Simulation summary

[r2SCAN meta-GGA] ordered Mg2.5Zn0.5Sb2 (P3m1, trigonal): enthalpy of formation = -0.4 eV/atom
[r2SCAN meta-GGA] KBiTi2O6 (R3): enthalpy of formation = -2.6 eV/atom
[r2SCAN meta-GGA] Pb3Cd2O8 (P6_3mc, hexagonal): enthalpy of formation = -1.0 eV/atom
[r2SCAN meta-GGA] La3Y9Sc7Al12SbO48 (R3, rhombohedral): enthalpy of formation = -3.6 eV/atom
[HSE06 hybrid DFT] Ag2AuIrS4 (Pbam): enthalpy of formation = -0.3 eV/atom
[r2SCAN meta-GGA] NaB3C (Pnma): enthalpy of formation = -0.1 eV/atom
[r²SCAN+rVV10] Cs3K7Zn4Sn4Te17 (R3m, rhombohedral): enthalpy of formation = -0.8 eV/atom
[r²SCAN+rVV10] Cs3AgZnGaSb3 (P-6, hexagonal): enthalpy of formation = -0.5 eV/atom
[r2SCAN meta-GGA] Ca3YTe4 (P4/mmm, tetragonal): enthalpy of formation = -1.8 eV/atom
[r2SCAN meta-GGA] beta-silver orthovanadate: enthalpy of formation = -1.2 eV/atom
[r2SCAN meta-GGA] TaSbO5 (Cc): enthalpy of formation = -2.3 eV/atom
[r²SCAN+D4] MoO3-II (P21/m): enthalpy of formation = -2.1 eV/atom; vs experimental value: MoO3 (Pnma): formation enthalpy -745.3 kJ/mol, or -1.931 eV/atom (298 K, Kubaschewski thermochemical tables)
[r2SCAN meta-GGA] Ti2ReC3 (P63/mmc): enthalpy of formation = -0.6 eV/atom
[r2SCAN meta-GGA] OI-titanium dioxide (Pbca, orthorhombic): enthalpy of formation = -3.2 eV/atom; vs experimental value: formation enthalpy -941.8 kJ/mol (brookite, 298 K)
[r2SCAN meta-GGA] TiTa3 (Pm-3n): enthalpy of formation = 0.0 eV/atom
[r2SCAN meta-GGA] TiCuB (Cmcm): enthalpy of formation = -0.6 eV/atom
[r2SCAN meta-GGA] ordered Sr0.75Ca0.25B2O4 (P2, monoclinic): enthalpy of formation = -2.9 eV/atom
[r2SCAN meta-GGA] Re8RuOs (C2, monoclinic): enthalpy of formation = -0.1 eV/atom
[r²SCAN+rVV10] PtTe (P6_3/mmc, hexagonal): enthalpy of formation = -0.2 eV/atom
[r2SCAN meta-GGA] SrAl2C2 (P-3m1, trigonal): enthalpy of formation = -0.2 eV/atom
[r2SCAN meta-GGA] PdPtBe4B4 (Pmmm, orthorhombic): enthalpy of formation = -0.2 eV/atom
[r2SCAN meta-GGA] Sc3InO6 (Ia-3, cubic): enthalpy of formation = -3.3 eV/atom
[r2SCAN meta-GGA] Pb3ZnO4 (I-43m, cubic): enthalpy of formation = -0.9 eV/atom
[rev-vdW-DF2] SrZnOTe (R3m, rhombohedral): enthalpy of formation = -1.7 eV/atom